In experiments on Nb2O5 (amorphous), the band gap is 3.4 eV. We ran G₀W₀@r2SCAN on N-niobium(V) oxide [C2/m] and found that its electrons' onset of fast impact ionisation by G0W0 is 9.07 eV, its theoretical band gap by G0W0, as the ionisation rates use it is 3.46 eV, its holes' onset of fast impact ionisation by G0W0 is 16.1 eV and its lifetime of electrons 15 eV above the conduction bottom by G0W0 is 1.41 fs. When SrP8 [P-1] is calculated with G₀W₀@r2SCAN, the electrons' onset of fast impact ionisation by G0W0 is 4.52 eV, the theoretical band gap by G0W0, as the ionisation rates use it is 1.46 eV, the holes' onset of fast impact ionisation by G0W0 is 4.3 eV and the lifetime of electrons 15 eV above the conduction bottom by G0W0 is 0.44 fs. When Cs2NaSbBr6 [Fm-3m] is calculated with G₀W₀@r2SCAN, the electrons' onset of fast impact ionisation by G0W0 is 6.55 eV, the theoretical band gap by G0W0, as the ionisation rates use it is 4.29 eV, the holes' onset of fast impact ionisation by G0W0 is 8.7 eV and the lifetime of electrons 15 eV above the conduction bottom by G0W0 is 1.30 fs. When Bi14WO24 [P1] is calculated with G₀W₀@r2SCAN, the electrons' onset of fast impact ionisation by G0W0 is 6.9 eV, the theoretical band gap by G0W0, as the ionisation rates use it is 4.39 eV, the holes' onset of fast impact ionisation by G0W0 is 6.8 eV and the lifetime of electrons 15 eV above the conduction bottom by G0W0 is 0.87 fs. Measurements on InGaS3 (P61) find a band gap of 2.73 eV (imaging spectroscopic ellipsometry). We ran G₀W₀@r2SCAN on InGaS3 [P6_1] and found that its electrons' onset of fast impact ionisation by G0W0 is 6.95 eV, its theoretical band gap by G0W0, as the ionisation rates use it is 3.54 eV, its holes' onset of fast impact ionisation by G0W0 is 4.5 eV and its lifetime of electrons 15 eV above the conduction bottom by G0W0 is 0.60 fs. We ran G₀W₀@r2SCAN on ordered GaSb0.5P0.5 [I-42d] and found that its electrons' onset of fast impact ionisation by G0W0 is 4.73 eV, its theoretical band gap by G0W0, as the ionisation rates use it is 1.72 eV, its holes' onset of fast impact ionisation by G0W0 is 4.7 eV and its lifetime of electrons 15 eV above the conduction bottom by G0W0 is 0.49 fs. When NbBO4 [I41/amd] is calculated with G₀W₀@r2SCAN, the electrons' onset of fast impact ionisation by G0W0 is 8.36 eV, the theoretical band gap by G0W0, as the ionisation rates use it is 4.43 eV, the holes' onset of fast impact ionisation by G0W0 is 6.1 eV and the lifetime of electrons 15 eV above the conduction bottom by G0W0 is 1.90 fs. We ran G₀W₀@r2SCAN on BaBe3O4 [P-62c] and found that its electrons' onset of fast impact ionisation by G0W0 is 11.63 eV, its theoretical band gap by G0W0, as the ionisation rates use it is 6.72 eV, its holes' onset of fast impact ionisation by G0W0 is 10.1 eV and its lifetime of electrons 15 eV above the conduction bottom by G0W0 is 3.02 fs. When orthorhombic silicon diarsenide [Pbam] is calculated with G₀W₀@r2SCAN, the electrons' onset of fast impact ionisation by G0W0 is 4.76 eV, the theoretical band gap by G0W0, as the ionisation rates use it is 1.70 eV, the holes' onset of fast impact ionisation by G0W0 is 4.6 eV and the lifetime of electrons 15 eV above the conduction bottom by G0W0 is 0.48 fs. Experiment gives Cs2AgBiBr6 (Fm-3m) a band gap of 2.19 eV (elpasolite (double perovskite), powder, indirect). When Cs2AgBiBr6 [Fm-3m] is calculated with G₀W₀@r2SCAN, the electrons' onset of fast impact ionisation by G0W0 is 8.4 eV, the theoretical band gap by G0W0, as the ionisation rates use it is 2.63 eV, the holes' onset of fast impact ionisation by G0W0 is 10.6 eV and the lifetime of electrons 15 eV above the conduction bottom by G0W0 is 1.31 fs. When TlBr2 [Pnna] is calculated with G₀W₀@r2SCAN, the electrons' onset of fast impact ionisation by G0W0 is 9.29 eV, the theoretical band gap by G0W0, as the ionisation rates use it is 4.18 eV, the holes' onset of fast impact ionisation by G0W0 is 5.2 eV and the lifetime of electrons 15 eV above the conduction bottom by G0W0 is 1.15 fs. We ran G₀W₀@r2SCAN on MgAl2Se2S2 [R-3m] and found that its electrons' onset of fast impact ionisation by G0W0 is 8.29 eV, its theoretical band gap by G0W0, as the ionisation rates use it is 4.08 eV, its holes' onset of fast impact ionisation by G0W0 is 11.8 eV and its lifetime of electrons 15 eV above the conduction bottom by G0W0 is 0.69 fs. We ran G₀W₀@r2SCAN on KTlBr4 [Pnna] and found that its electrons' onset of fast impact ionisation by G0W0 is 10.32 eV, its theoretical band gap by G0W0, as the ionisation rates use it is 4.46 eV and its lifetime of electrons 15 eV above the conduction bottom by G0W0 is 1.59 fs. As measured, SnS2 (P-3m1) has a band gap of 2.17 eV. We ran G₀W₀@r2SCAN on 1T-tin(IV) sulfide and found that its electrons' onset of fast impact ionisation by G0W0 is 5.06 eV, its theoretical band gap by G0W0, as the ionisation rates use it is 2.45 eV, its holes' onset of fast impact ionisation by G0W0 is 3.7 eV and its lifetime of electrons 15 eV above the conduction bottom by G0W0 is 0.64 fs. When ordered ZnSe0.875S0.125 [F-43m] is calculated with G₀W₀@r2SCAN, the electrons' onset of fast impact ionisation by G0W0 is 8.03 eV, the theoretical band gap by G0W0, as the ionisation rates use it is 2.66 eV, the holes' onset of fast impact ionisation by G0W0 is 12.6 eV and the lifetime of electrons 15 eV above the conduction bottom by G0W0 is 0.68 fs. In experiments on CdSiP2 (I-42d), the band gap is 2.2 eV (chalcopyrite, 298 K). When CdSiP2 [I-42d] is calculated with G₀W₀@r2SCAN, the electrons' onset of fast impact ionisation by G0W0 is 5.25 eV, the theoretical band gap by G0W0, as the ionisation rates use it is 2.13 eV, the holes' onset of fast impact ionisation by G0W0 is 4.6 eV and the lifetime of electrons 15 eV above the conduction bottom by G0W0 is 0.50 fs. When Ca2BeN2 [P2_1/c] is calculated with G₀W₀@r2SCAN, the electrons' onset of fast impact ionisation by G0W0 is 6.61 eV, the holes' onset of fast impact ionisation by G0W0 is 12.9 eV, the lifetime of electrons 15 eV above the conduction bottom by G0W0 is 0.52 fs and the theoretical band gap by G0W0, as the ionisation rates use it is 3.64 eV.